NbMn2Ga [Fm-3m], on the lattice of MoMn2Ga by r2SCAN → net magnetic moment 1.33 μB/atom
PtMnLaGe2 [I-4m2, tetragonal], -2% biaxial strain in the (001) plane by PBEsol → net magnetic moment 0.00 μB/atom
Zn4Pd3Mn [P4/mmm, tetragonal], -1% biaxial strain in the (001) plane by PBEsol → net magnetic moment 0.34 μB/atom
TiSnH6 [Fm-3m, cubic] by PBEsol → net magnetic moment 0.24 μB/atom
monoclinic Cr3Te4 by PBEsol → net magnetic moment 1.38 μB/atom; vs experiment: saturation moment per atom = 0.986 μB (monoclinic)
RuCoFeGe [R3m, rhombohedral] by N12 → net magnetic moment 1.12 μB/atom; vs experiment: RuCoFeGe (F-43m): saturation moment per atom = 1.25 μB (5 K, isothermal magnetisation)
RuCr3 [Pm-3n, cubic], on the lattice of Cr3Co by LDA → net magnetic moment 0.00 μB/atom
Al3CoNb2 [Cmmm, orthorhombic] by PBEsol+SOC → net magnetic moment 0.12 μB/atom